Crystal, Space group, Case, Functional, Volume [Å³/atom], lab value
AlB2N3, P-6m2, -, rVV10, 10.9, -
Pb5MgSe3Te3, P3m1, -1.5% biaxial strain in the (11-20) plane, PET-OMat-S (machine-learned potential), 30.7, -
La9Co2NiBi3, P-3m1, "ε_[1-100] = -1.2%, uniaxial", DFT (r2SCAN), 30.5, -
TaMo2S3Se3, Cm, -, r²SCAN+D3(BJ), 19.6, -
Sb, Im-3m, at 4 GPa, hybrid DFT (HSE06), 24.8, "Sb (R-3m) at ambient pressure: volume 29.99 Å³/atom (78 K, diffraction)"
C14H8S6, P21/c, external pressure of 4 GPa, r²SCAN+D4, 10.8, "C14H8S6 (P21/c) at ambient pressure: volume 13.42 Å³/atom (298 K, diffraction)"
Sr3CdSb2O9, P-3m1, -, PET-OMat-S (machine-learned potential), 14.3, -
Ti5Co6Cu, Immm, -, DFT (r2SCAN), 12.4, -
Ba2SnBi2, Immm, -, DFT-PBEsol, 36.8, -
SiTe, C2, "ε_[100] = -0.5%, uniaxial", HSE06+D3, 31.0, -
Fe4CoIn2, R-3m, -, DFT-PBEsol, 13.4, -
BiSbTe, Pnma, -, DFT-PBEsol, 31.3, -
Mg2Fe2Ge2N, C2/m, +1.5% equibiaxial strain in (010), DFT (r2SCAN), 14.3, -
Li3AsSSe3, Cm, "Cm ordered phase, 50% dissimilar pairs", DFT (r2SCAN), 22.9, -
BeCuGaSe3, Cc, +1% equibiaxial strain in (001), MACE-MPA-0 (machine-learned potential), 21.1, -
Ca2PtCuAl4, Amm2, -, HSEsol, 19.1, -
HfPtGe, Pnma, +1.5% biaxial strain in the (010) plane, HSE12s, 17.0, -
B2 W0.5Mo0.5, -, -1% equibiaxial strain in (001), EAM (force field), 15.7, -
Pd5Hf, Cmmm, -, DFT-PBEsol, 15.2, -
MoO3-II, -, "ε_[100] = -1.5%, uniaxial", r²SCAN+rVV10, 12.2, unstrained MoO3 (Pnma): volume 12.69 Å³/atom (diffraction)
CoInAl2, Cmcm, -, DFT (r2SCAN), 15.9, -
LaAgPb2Al, I-4m2, -, LAK, 28.6, -
Ba2MnP2O8, C2/m, -0.8% equibiaxial strain in (001), hybrid DFT (HSE06), 16.4, unstrained Ba2MnP2O8 (P21/c): volume 14.89 Å³/atom (diffraction)
Sc8AlInBi2N4, Imm2, +3% biaxial strain in the (001) plane, DFT (r2SCAN), 17.9, -